Ga1 N8 Sc1 Y6 (space group C2/m, No. 12), -1% uniaxial strain along [001] by PBE => longest Y bond length in the first coordination shell 2.448 angstrom, average lateral strain 0.234 %
Co3 Ge1 Ni1 Si3 (space group R3, No. 146), +1% biaxial strain in the (0001) plane by PBEsol => atomic volume 11.2 Å^3/atom
zinc tin nitride (ZnSnN$_{2}$) (space group P3m1, No. 156) by SevenNet-l3i5 (machine-learned potential) => atomic volume 14.1 Å^3/atom
stannous sulfide (SnS) (space group Fm$\bar{3}$m, No. 225), on the lattice of PbS by PBEsol => incompressibility 44 GPa [lab value: unstrained SnS (gamma): bulk modulus = 86 GPa]
1T-WTe2 (space group P-3m1) by LDA (remark: doubtful: it includes the strain energy of another functional's geometry) => E − E_2H 185.7 meV atom⁻¹
purple plague (gold dialuminide), at 16 GPa by rev-vdW-DF2 => atomic volume 16.5 Å^3/atom [lab value: AuAl2 (Fm-3m) at ambient pressure: volume = 18.00 Å³/atom (diffraction)]
C1 Hf2 N1 (space group C2/m, No. 12), -2% uniaxial strain along [100] by PBE => computed band-gap energy 0.00 eV
In2GaAlAs4 (space group Pmm2), -0.8% biaxial strain in the (100) plane by HSE06 => computed band-gap energy 1.16 eV
wolframite-type scandium orthoniobate, -1% biaxial strain in the (001) plane by PET-OMAD-S (machine-learned potential) => strain-induced change in total energy 2.120 meV atom⁻¹, average in-plane normal stress (+ tensile, − compressive) -3.003 GPa
S1 Se1 Te1 Zn3 (space group P3m1, No. 156), +1.5% biaxial strain in the (0001) plane by GLLB-SC => electron band mass 0.12 mₑ
In1 K1 P2 S7 (space group C2, No. 5), -0.75% biaxial strain in the (001) plane by PBEsol => computed lowest direct bandgap 2.050 eV
Nb1 O6 Ta1 Tl2 (space group P4/mmm, No. 123) by r²SCAN (remark: doubtful: it includes the strain energy of another functional's geometry) => formation energy -2.29 eV atom⁻¹